{"formula": "Pb4SSe2Te", "sg": "P2/m", "case": "+1.6% biaxial strain in the (001) plane, other dimensions held", "xc": "DFT-HSE06", "calculated band gap [eV]": 0.72}
{"formula": "Pb4S3Se", "sg": "P4/mmm", "xc": "DFT-HSE06", "calculated band gap [eV]": 0.78}
{"formula": "CsKIn2Pb2", "sg": "P4mm", "case": "sheared by +3.38% between the [100] and [001] axes", "xc": "DFT-HSE06", "calculated band gap [eV]": 0.00}
{"formula": "HfPdCuGe2", "sg": "I-4m2", "xc": "DFT-HSE06", "calculated band gap [eV]": 0.00}
{"formula": "LaAl2Si2", "sg": "P-3m1", "case": "+3% biaxial strain in (0001), no Poisson relaxation", "xc": "DFT-HSE06", "calculated band gap [eV]": 0.00}
{"formula": "Ba6ZrO8", "sg": "Fm-3m", "xc": "DFT-HSE06", "calculated band gap [eV]": 4.00}
{"formula": "ScAuAg", "sg": "I4mm", "case": "uniaxial strain ε = +1% along [110]", "xc": "DFT-HSE06", "calculated band gap [eV]": 0.00}
{"formula": "In3GaAs2P2", "sg": "Pmm2", "xc": "DFT-PBEsol", "calculated band gap [eV]": 0.18}
{"formula": "Ba3Mg3AsP2H3", "sg": "R3", "xc": "DFT-HSE06", "calculated band gap [eV]": 2.54}
{"formula": "magnesium cyanamide", "sg": "C2/m", "xc": "mBJ", "calculated band gap [eV]": 5.05}
{"formula": "hafnium titanate", "sg": "P2/c", "case": "using the HfZrO4 cell parameters", "xc": "DFT-HSE06", "calculated band gap [eV]": 4.16, "experiment": "HfTiO4 (orthorhombic, Pbcn): optical gap = 3.42 eV (film, annealed, indirect allowed transition, XPS Hf:Ti 0.38:0.62, optical absorption)"}
{"formula": "YInSe3", "sg": "Pnma", "xc": "DFT-PBEsol", "calculated band gap [eV]": 0.88}
{"formula": "half-Heusler HfPtGe", "sg": "F-43m", "case": "+3.6% strain along the [001] axis, no transverse cell relaxation", "xc": "DD-PBE0", "calculated band gap [eV]": 1.15}
{"formula": "Fr2AgInCl6", "sg": "Fm-3m", "xc": "HLE16", "calculated band gap [eV]": 2.76}
{"formula": "Mo2SSeTe2", "sg": "Pm", "case": "on the lattice of Ti2SSeTe2", "xc": "DFT-HSE06", "calculated band gap [eV]": 0.00}
{"formula": "As4Se3SBr4", "sg": "Cm", "xc": "r2SCAN+D3(BJ)", "calculated band gap [eV]": 1.26}
{"formula": "ScAgZnAl", "sg": "F-43m", "case": "+3% biaxial strain in (001), no Poisson relaxation", "xc": "DFT (LDA)", "calculated band gap [eV]": 0.00}
{"formula": "CaIn2TiO6", "sg": "R3", "xc": "HSE12", "calculated band gap [eV]": 4.78}
{"formula": "Cs2Bi2O5", "sg": "P1", "xc": "DFT-r2SCAN", "calculated band gap [eV]": 2.30}
{"formula": "Sc2B3C", "sg": "Imm2", "xc": "DFT-r2SCAN", "calculated band gap [eV]": 0.00}
{"formula": "LiCa2AsO", "sg": "P4/mmm", "xc": "DFT (LDA)", "calculated band gap [eV]": 0.31}
{"formula": "ZnCd3S2Te2", "sg": "Cm", "xc": "DFT-HSE06", "calculated band gap [eV]": 1.42}
{"formula": "CaAsH", "sg": "P21/m", "xc": "PBEsol0+SOC", "calculated band gap [eV]": 1.42}
{"formula": "Ba2HfSe4", "sg": "I4/mmm", "xc": "mBEEF", "calculated band gap [eV]": 0.91}
{"formula": "InAl2As2P", "sg": "P3m1", "xc": "PBEsol0", "calculated band gap [eV]": 2.24}
{"formula": "ferroelectric orthorhombic zirconia", "case": "sheared by +3.6% between the [001] and [010] axes", "xc": "DFT-PBEsol", "calculated band gap [eV]": 3.81, "experiment": "unstrained ZrO2 (P21/c): band gap = 5.5 eV"}
{"formula": "NaKInGaF6", "sg": "F-43m", "case": "+4.5% shear strain between [001] and [110]", "xc": "M06-SX", "calculated band gap [eV]": 5.33}
{"formula": "AgTl2GaF6", "sg": "P-3m1", "xc": "DFT (LDA)", "calculated band gap [eV]": 3.05}
{"formula": "famatinite-type Cu3AsSe4", "xc": "DFT-PBEsol", "calculated band gap [eV]": 0.00, "experiment": "band gap = 0.88 eV (298 K)"}
{"formula": "Ba2LaRuO6", "sg": "R-3", "case": "under biaxial strain of -0.75% in the (0001) plane", "xc": "DFT-HSE06", "remark": "not the ground state", "calculated band gap [eV]": 2.23}
{"formula": "Zn5S3Te2", "sg": "C2", "case": "+1.5% uniaxial strain along [010]", "xc": "DFT-HSE06", "calculated band gap [eV]": 2.43}
{"formula": "BaLaI5", "sg": "C2/c", "xc": "B3LYP", "calculated band gap [eV]": 3.68}